{"formula": "BaH2(001) surface", "sg": "Pnma", "case": "11.6 Å slab", "xc": "DFT-PBEsol", "electron affinity (EA) [eV]": 1.25}
{"formula": "B6N3As2P", "sg": "P31m", "xc": "PET-OMat-S (machine-learned potential)", "bulk modulus B [GPa]": 187}
{"formula": "B1 BaO(110) surface", "case": "5.9 Å slab", "xc": "HSE06@PBE", "electron affinity (EA) [eV]": 1.36, "observed": "BaO (Fm-3m): electron affinity 1 eV (single crystal, approximate value, optical)"}
{"formula": "Al2Sc3YN6", "sg": "P3m1", "xc": "DFT-PBEsol", "remark": "doubtful: it includes the strain energy of another functional's geometry", "formation enthalpy [eV atom⁻¹]": -1.72}
{"formula": "Zn3MgO4", "sg": "Pm", "case": "nitrogen on the oxygen site (site 4 of 4), 6.25% N-doped", "xc": "DFT-PBE", "remark": "doubtful", "calculated largest eigenvalue gap in the neighborhood of the Fermi level [eV]": 0.868, "observed": "Mg0.25Zn0.75O (alloy, wurtzite, P63mc): band gap 3.8 eV (film, 300 K, optical absorption)"}
{"formula": "B2 AlNi", "sg": "Pm-3m", "xc": "DFT (LDA)", "volume [Å3/atom]": 11.2, "observed": "volume 11.96 Å³/atom (diffraction)"}
{"formula": "delafossite InCuO2(11-20) surface", "case": "5.0 Å slab", "xc": "vdW-DF-cx", "E_vac − E_VBM [eV]": 4.66}
{"formula": "NbSSe", "sg": "R3m", "case": "sheet, 4 layers", "xc": "LDA (VWN)", "density of electronic states g(E) within roughly 0.2 eV on either side of the Fermi level [states/eV per atom]": 0.890}
{"formula": "fluorite-type CoSi2", "sg": "Fm-3m", "case": "neutral silicon-on-cobalt antisite defect, 24-atom supercell, Si-rich conditions", "xc": "DFT-PBE", "defect formation enthalpy ΔHf [eV]": 0.86}
{"formula": "ZnSnI6", "case": "sheet", "xc": "DFT-PBEsol", "calculated band gap Eg [eV]": 0.92}
{"formula": "GaInNAs(11-20) surface", "sg": "R3m", "case": "3.8 Å slab", "xc": "WC", "calculated direct band gap [eV]": 1.992}
{"formula": "O3-type CrNaS2", "case": "iodine on the sulfur site, substitution level 1/14", "xc": "PET-OMat-S (machine-learned potential)", "ΔE_sub [eV]": 1.36}
{"formula": "TiZrC2(110) surface", "sg": "P4/mmm", "case": "9.1 Å slab", "xc": "DFT (LDA)", "workfunction [eV]": 4.33}
{"formula": "B2 ScCu", "sg": "Pm-3m", "case": "W substituting for Sc, 1 in 16", "xc": "DFT-PBE", "cell length a [Å]": 3.242, "average bond length at the dopant site (8 nearest neighbors) [Å]": 2.676, "change in cell volume per atom [%]": -1.490}
{"formula": "BaSrTiNbO6", "sg": "F-43m", "xc": "DFT-PBEsol", "formation enthalpy [eV atom⁻¹]": -3.12}
{"formula": "Ru4GeSi3", "sg": "R3", "xc": "DFT-PBE", "cell length a [Å]": 6.721, "lattice parameter c [Å]": 8.344}